NbWO$_{4}$ [Pmn2$_{1}$, No. 31], +3.6% biaxial strain parallel to (001); DFT (PBE); volume: 12.0 Å3/atom
germanium dioxide [P4$_{2}$/nmc, No. 137]; PBE+D3(BJ); volume: 11.8 Å3/atom [experiment: GeO2 (P42/mnm): volume = 9.20 Å³/atom (diffraction)]
ZrVW [Imma, No. 74]; DFT (PBEsol); volume: 17.0 Å3/atom
TaSbO$_{5}$ [Pm, No. 6]; DFT (PBEsol); volume: 13.7 Å3/atom
ordered Ge$_{0.1}$Si$_{0.9}$ [Cm, No. 8], P = 3 GPa; GFN1-xTB (tight binding); volume: 21.5 Å3/atom
BaB6 [Pm-3m]; PET-MAD-S 1.6 (machine-learned potential); volume: 11.1 Å3/atom [experiment: volume = 11.11 Å³/atom (diffraction)]
B2 InRh; PET-OMat-S (machine-learned potential); volume: 17.0 Å3/atom [experiment: volume = 16.32 Å³/atom (diffraction)]
3R-MoSe2 [R3m], +2% biaxial strain in the (0001) plane; GFN1-xTB (tight binding); volume: 20.9 Å3/atom